DFT results

GaTi5 (No. 189) was studied in DFT-r2SCAN, where its volume equals 17 Å³ per atom. Within DFT-r2SCAN, In3Ag12Mg (No. 123) is found to have a volume of 18 Å³ per atom. Mn3Br7Cl (No. 156) was studied in r²SCAN+U+rVV10, where its volume equals 26 Å³ per atom. CdTm2Ge2 (No. 127) was studied in DFT-r2SCAN, where its volume equals 21 Å³ per atom. Within r²SCAN+rVV10, C8H16N6NiO4 (P21/c) is found to have a volume of 8 Å³ per atom. RuMn4Mo (No. 216) was studied in DFT-r2SCAN, where its volume equals 13 Å³ per atom. Within DFT-r2SCAN, PdWTi2 (No. 123) is found to have a volume of 16 Å³ per atom. Within DFT-r2SCAN, Zn3Au2Cu6 (No. 2) is found to have a volume of 14 Å³ per atom. Within r²SCAN+rVV10, C8H8Br2CdN2S2 (P-1) is found to have a volume of 13 Å³ per atom. As measured, C8H8Br2CdN2S2 (P-1) has a volume of 13.79 Å³/atom (298 K, diffraction). Within DFT-r2SCAN, Pt2PdRh (No. 123) is found to have a volume of 15 Å³ per atom. In3CuBa (No. 107) was studied in DFT-r2SCAN, where its volume equals 26 Å³ per atom. Y2Zn2Ga3 (Cmcm) was studied in DFT-r2SCAN, where its volume equals 19 Å³ per atom. Mn2NiCl6 (No. 12) was studied in r²SCAN+U+rVV10, where its volume equals 22 Å³ per atom. ZnNi3Hf2 (No. 99) was studied in DFT-r2SCAN, where its volume equals 14 Å³ per atom. PuNp3Na3S8 (No. 166) was studied in DFT-r2SCAN, where its volume equals 25 Å³ per atom. C20H16F8I4O4 (No. 2) was studied in r²SCAN+rVV10, where its volume equals 12 Å³ per atom. MnCrSb2O8 (Cmmm) was studied in r²SCAN+U, where its volume equals 11 Å³ per atom. Cu2Y3 (No. 65) was studied in DFT-r2SCAN, where its volume equals 24 Å³ per atom. La2CeNiPt2Sn3 (Amm2) was studied in DFT-r2SCAN, where its volume equals 23 Å³ per atom. Within DFT-r2SCAN, K2InSi4O11H (No. 11) is found to have a volume of 14 Å³ per atom. Measurements on it find a volume of 13.51 Å³/atom (293 K, diffraction). Within r²SCAN+rVV10, GaTl5I6 (No. 12) is found to have a volume of 41 Å³ per atom. Within r²SCAN+rVV10, C12H15N5O5 (No. 2) is found to have a volume of 9 Å³ per atom. Within DFT-r2SCAN, Ru2MgSr3O9 (No. 14) is found to have a volume of 12 Å³ per atom. Ni2NbMg (No. 123) was studied in DFT-r2SCAN, where its volume equals 14 Å³ per atom. AgYSrS3 (No. 62) was studied in DFT-r2SCAN, where its volume equals 24 Å³ per atom. MnTl3Br6 (No. 2) was studied in r²SCAN+U+rVV10, where its volume equals 31 Å³ per atom. Within r²SCAN+rVV10, FeTlSe2 (No. 12) is found to have a volume of 26 Å³ per atom. Experimentally, it has a volume of 25.75 Å³/atom (diffraction). Pd2LaSiH (No. 63) was studied in DFT-r2SCAN, where its volume equals 16 Å³ per atom. HfCu2S3 (No. 11) was studied in r²SCAN+rVV10, where its volume equals 19 Å³ per atom. Within DFT-r2SCAN, YSc2Au2 (P4/mbm) is found to have a volume of 22 Å³ per atom. K2MgSi4O10 (P-1) was studied in DFT-r2SCAN, where its volume equals 14 Å³ per atom. C4H4N6O7 (No. 2) was studied in r²SCAN+rVV10, where its volume equals 11 Å³ per atom. Experimentally, it has a volume of 11.13 Å³/atom (100 K, diffraction).